DFT results

Within DFT (PBE), the (112̄0) surface of rhombohedral ScAlO₃ (scandium aluminate) in R3c, No. 161 (7.5 Å thick) is found to have a calculated band gap of 3.8 eV. Within DFT-LDA, a (0001)-cut slab of Ag₂Cu (t_film ≈ 13 Å, surface ∥ parent {111}_cubic) is found to have a calculated band gap of 0.0 eV. Within DFT (PBEsol), monoclinic Pt₃TeSSe₄ in Cm, No. 8 is found to have a calculated band gap of 0.0 eV. Within DFT (PBEsol), β-gallium(III) nitride is found to have a calculated band gap of 1.7 eV. As measured, it has a band gap of 3.24 eV (zincblende, 300 K, direct). The (100) surface of MgZn4S5 in I-4 (17.1 Å film) was studied in PBE0@PBE, where its calculated band gap equals 3.5 eV. Within DFT (PBEsol), orthorhombic LaTaO₄ (lanthanum tantalate) in Cmc2₁, No. 36 is found to have a calculated band gap of 3.4 eV. The (110) surface of tetragonal ZrSiO₄ (zirconium orthosilicate) in I4₁/amd, No. 141 (4.7 Å thick) was studied in PBE0@PBE, where its calculated band gap equals 6.7 eV. In experiments on bulk ZrSiO4 (body-centred tetragonal, I41/amd), the band gap is 6.5 eV (approximate). Within DFT (PBEsol), the orthorhombic ScNbSi₂(100) surface in Pmn2₁, No. 31 (5.5 Å thick) is found to have a calculated band gap of 0.0 eV. Within hybrid DFT (HSE06), a two-dimensional (2D) nanosheet of hexagonal BP (boron phosphide) in P6₃/mmc, No. 194 (4-layer slab) is found to have a calculated band gap of 0.6 eV. When bulk BP (adamantine, F-43m) is measured, the band gap is 2.0 eV (300 K). Within revPBE, NiPt in R-3m is found to have a calculated band gap of 0.0 eV. In experiments on Pt0.5Ni0.5 (alloy, disordered fcc, Fm-3m), the band gap is 0 eV (a metal, no gap). rhombohedral perovskite potassium niobium oxide was studied in PBE0@PBE, where its calculated band gap equals 5.0 eV. Within DFT (PBEsol), the (110) surface of tetragonal KBiS₂ (potassium bismuth sulfide) in P4/mmm, No. 123 (17.8 Å thick) (remark: doubtful: the gap is so narrow that the bands may be crossed or inverted) is found to have a calculated band gap of 0.1 eV. When KBiS2 (R-3m) is measured, the optical gap is 1.55 eV (at room temperature, by diffuse reflectance, on a powder). Within non-SCC DFTB+LJ (tight binding), the (111) surface of cubic C (carbon) in Fd3̄m, No. 227 (6.2 Å film with H-terminated surfaces) is found to have a calculated band gap of 8.6 eV. In the lab, bulk C (diamond, Fd-3m) shows a band gap of 5.6 eV (300 K). tetragonal SnPb₃Se₂Te₂ in I4/mmm, No. 139 was studied in LDA (VWN), where its calculated band gap equals 0.0 eV. Within DFT (r2SCAN), the hexagonal cadmium telluride(101̄0) surface (16.2 Å thick) is found to have a calculated band gap of 1.5 eV. As measured, CdTe (wurtzite, P63mc) has a band gap of 1.53 eV (nanostructure, micro-photoluminescence). Within rVV10, the (100) surface of Ga2AlSb3 in Imm2 (4.3 Å film) is found to have a calculated band gap of 1.0 eV.